Crystal & Symmetry & System & Functional & Remark & Calculated band gap [eV] & experiment \\
\hline
neodymium iridium germanide NdIr$_{2}$Ge$_{2}$ & P4/nmm & - & DFT-r2SCAN & doubtful: the cell isn't fully relaxed & 0.0 & - \\
CdHg4Se2Te3 & R3m & - & DFT-PBEsol & - & 0.0 & - \\
CuNiSc & I4mm & (110) face, 4.5 Å thin film & DFT-HSE06 & - & 0.0 & - \\
Ge$_{9}$C & Imm2 & (100) face, 5.8 Å thin film & WC & - & 0.0 & - \\
AgCu3 & - & (110) film, about 8 Å thick ({100} on the underlying cubic axes) & HSE03 & - & 0.0 & - \\
InCd$_{2}$CuSe$_{4}$ & Cm & (010) face, 6.3 Å thin film & DFT-HSE06 & - & 1.4 & bulk InCd2CuSe4 (alloy, F-43m): band gap 1.05 eV \\
Al$_{7}$P$_{4}$Sb$_{3}$ & R3 & - & RS-DDH & - & 1.8 & - \\
MnRhTe & - & (110) film, about 11 Å thick (on the ordered crystal's own axes) & PBEsol+DMFT & - & 0.0 & - \\
GaVO$_{4}$ (gallium vanadate) & C2/m & (001) face, 6.2 Å thin film & DFT-r2SCAN & - & 2.6 & - \\
SrCaAu2Zn2 & P-3m1 & - & DFT-HSE06 & - & 0.0 & - \\
Ni$_{5}$Si & - & (010) thin film, roughly 11 Å in thickness, outermost Ni sites occupied by Co & DFT-HSE06 & - & 0.0 & - \\
Au$_{4}$AgMgCa & I$\bar{4}$m2 & - & HSE12s & - & 0.0 & - \\
Co$_{4}$Cr & I4/m & - & PBEsol+DMFT & - & 0.0 & - \\
Ga$_{5}$CoIr$_{6}$ & Immm & (001) face, 6.4 Å thin film & DFT-HSE06 & - & 0.0 & - \\
Ni$_{4}$LaCaGe$_{2}$ & P$\bar{6}$m2 & - & DFT-HSE06 & - & 0.0 & - \\
tetragonal double perovskite strontium zinc tungstate & - & (100) face, 8.3 Å thin film & DFT-HSE06 & - & 3.8 & - \\
PtPdFe$_{4}$B$_{4}$ & P4/m & - & DFT-PBEsol & - & 0.0 & - \\
Sc$_{2}$La$_{2}$Sb$_{2}$P & I4/mmm & (100) face, 12.0 Å thin film & DFT-PBEsol & - & 0.0 & - \\
MnAl (manganese aluminum) & Pmma & - & DFT-HSE06 & - & 0.0 & - \\
Cu$_{2}$AuY$_{3}$Mg$_{3}$ & P$\bar{6}$2m & (10$\bar{1}$0) face, 12.8 Å thin film & DFT-HSE06 & - & 0.0 & - \\
AlZrMg & - & (10$\bar{1}$0) thin film, approximately 14 Å thick, indexed in the ordered unit cell, with In on the outermost Al sites & HISS & - & 0.0 & - \\
ZnIrMg & I4mm & - & DFT-HSE06 & - & 0.0 & - \\
ZrAg2In & Fm-3m & - & BEEF-vdW & - & 0.0 & - \\
Ca$_{2}$SnO$_{4}$ (calcium orthostannate) & Pbam & (100) face, 11.5 Å thin film & DFT-PBEsol & - & 1.8 & bulk Ca2SnO4 (Pbam): band gap 5.05 eV \\